First-principles data

At the MACE-MPA-0 (machine-learned potential) level, In2ClI (P4/mmm) shows a bulk elastic modulus of 18 GPa.
According to DFT (PBE), HfTiSi2O8 (I-4m2) (+2.4% biaxial strain in the (001) plane) has a volume of 10.8 A^3/atom.
At the DFT (PBEsol) level, Pb2Zn3S4Se (R3m, No. 160) shows a volume of 24.6 A^3/atom.
According to DFT (PBE), Fe6Co2PtNi3 (Pm, No. 6) ((001) plane strained biaxially by -1.2%) has an average DOS within approximately ±0.4 eV of the Fermi level of 0.948 states/eV per atom, a spin polarisation of the electronic states near the Fermi level of -46.71 %, a max. atomic spin moment ms of 2.710 μ_B, an elastic strain energy of 2.178 meV/atom and an average in-plane stress (tensile positive) of -2.439 GPa.
At the DFT (PBE) level, a free-standing 2D crystal of CdHgBr4 (+0.8% in-plane uniaxial strain perpendicular to the shortest lattice vector) shows a calculated minimum direct band gap of 2.157 eV.
At the DFT (LDA) level, tungsten mononitride (P63/mmc, No. 194) ((0001) biaxial strain, ε∥ = +3%, ε⊥ = 0) shows a calculated E_gap of 0.00 eV.
At the revPBE level, SnReS2Se2 (P3m1, No. 156) shows an average DOS within approximately ±0.2 eV of the Fermi level of 0.395 states/eV per atom, a spin polarisation of the electronic states near the Fermi level of 55.12 % and a max. atomic spin moment ms of 0.948 μ_B.
At the DFT (PBEsol) level, AlBAs2 (R3m, No. 160) shows a calculated E_gap of 0.34 eV.
According to MEAM (force field), CoPt (Pm-3m, No. 221) has a volume of 13.2 A^3/atom. Experimentally, CoPt (P4/mmm) has a volume of 13.34 Å³/atom (diffraction).
According to DFT (LDA), ω-titanium ((11-20) plane strained biaxially by -0.8%) has a frequency of the lowest Γ-point optical mode (negative values denote imaginary frequencies) of 140.8 cm^-1.
According to GW (G0W0@PBEsol), geikielite (MgTiO3) (R-3) has a calculated minimum direct band gap of 5.805 eV. Experiment gives it a band gap of 3.7 eV (298 K).
At the RPBE+D3 level, copper gallium disulfide (Pmn21, No. 31) shows an average DOS within approximately ±0.4 eV of the Fermi level of 0.351 states/eV per atom.
According to WC, elemental mercury (P6/mmm, No. 191) (-0.8% axial strain in the [0001] direction) (remark: doubtful) has an average DOS within approximately ±0.2 eV of the Fermi level of 0.181 states/eV per atom.
According to DFT (LDA), Pt7PdGeSi7 (Pm, No. 6) has an average DOS within approximately ±0.4 eV of the Fermi level of 0.277 states/eV per atom.
At the rev-vdW-DF2 level, Sn4SeS3 (Pm, No. 6) shows a formation energy from the elements of -0.56 eV atom⁻¹.
According to HSE06@PBE, K2Li3GaO4 (P21/c, No. 14) ((001) plane strained biaxially by +0.8%) has a calculated minimum direct band gap of 5.031 eV.